| Crystal | Space group | Case | Theory | Calculated lowest direct band-gap energy E_dir [eV] | observed |
|---|---|---|---|---|---|
| NaZnAsO4 | I-4 | (100) facet, slab thickness = 7.7 Å | DFT-LDA | 2.707 | - |
| SrPb2Te3 | P-3m1 | (11-20) facet, slab thickness = 11.5 Å | DFT-LDA | 0.812 | - |
| In2GaAlS6 | C2/c | - | HSE03 | 2.117 | - |
| FrK2NbO4 | I-42m | (100) facet, slab thickness = 13.0 Å | GGA-PBEsol | 3.122 | - |
| Sr3Cd2P4 | C2/m | (010) facet, slab thickness = 8.6 Å | HSEsol | 0.803 | - |
| LaInOSe2 | P4/nmm | (100) surface, 6.1 Å film | DFT-LDA | 0.740 | - |
| ordered Mg0.4Zn0.6S | Imm2 | (100) facet, slab thickness = 3.9 Å | HSE | 4.245 | - |
| Ca2Cu2PAs | P-6m2 | (11-20) facet, slab thickness = 8.1 Å | HSE | 1.353 | - |
| ZnHfN2 | R-3m | (11-20) facet, slab thickness = 6.6 Å | HSE | 2.853 | - |
| In3P2As | C2 | (100) surface, 12.6 Å film | HSE | 1.589 | - |
| ordered Mg0.5Cd0.5Te | Pmc2_1 | (110) facet, slab thickness = 7.9 Å | HSE12s | 2.787 | - |
| TlCuHfS3 | Cmcm | (110) facet, slab thickness = 10.6 Å | GGA-PBEsol | 1.016 | - |
| Ag2CdSiS3Te | Cm | (010) facet, slab thickness = 11.8 Å | HSE | 2.324 | - |
| LiMgH3 | R-3 | (11-20) facet, slab thickness = 7.4 Å | HSE | 4.568 | - |
| InClBr2 | C2 | - | HSE06+D3 | 4.207 | - |
| TlCuS | P4/nmm | 2D form, 2-layer | HSEsol | 1.485 | - |
| SnGe3Se3Te | R3m | (11-20) surface, 6.1 Å film | HSE | 1.296 | - |
| Bi2In2Sb2Te9 | Cm | sheet, 1 layer | HSE06+D3(BJ) | 0.670 | - |
| CsMgBr3 | P63/mmc | (10-10) surface, 6.5 Å film | LAK | 5.124 | - |
| CoAsO4 | Imma | (110) facet, slab thickness = 6.0 Å | HSE12 | 4.261 | - |
| ordered MoSe0.5Te1.5 | C2/m | 2D form, 2-layer | vdW-DF-C09 | 1.025 | - |
| In3GaPAs3 | P3m1 | (11-20) facet, slab thickness = 10.5 Å | HISS | 1.893 | - |
| ordered In0.5Al0.5Sb | P-4m2 | (100) facet, slab thickness = 20.2 Å | GGA-PBEsol | 0.736 | - |
| Sr3SiO | Pnma | - | r2SCAN+rVV10 | 0.504 | band gap 0.84 eV (powder, diffuse reflectance) |
| ordered CdSe0.2Te0.8 | I-4m2 | (100) facet, slab thickness = 6.8 Å | HSE03 | 1.901 | bulk CdSe0.2Te0.8 (alloy, F-43m): band gap 1.43 eV (photoluminescence) |
| HfTi2SiC4 | P3m1 | (11-20) facet, slab thickness = 6.7 Å | HSE | 1.559 | - |
| Cd6Se5Te | P31m | (10-10) surface, 19.6 Å film | GGA-PBEsol | 0.997 | - |
| Sc2MoO6 | P4_2/mnm | - | r2SCAN+D3(BJ)-ATM | 2.149 | - |
| diamond cubic Si | Fd-3m | (311) facet, H-terminated 9.8 Å slab | GW (G₀W₀@r2SCAN) | 2.611 | bulk Si (diamond, Fd-3m): smallest direct gap 3.4 eV (approximate) |
| CdGaSbTe | R3m | (11-20) facet, slab thickness = 4.4 Å | HSE | 2.447 | - |
| In2SnTeO8 | Cmmm | - | HSE12s+SOC | 2.998 | - |
| HgSbP | P3m1 | (11-20) facet, slab thickness = 7.7 Å | N12-SX | 0.714 | - |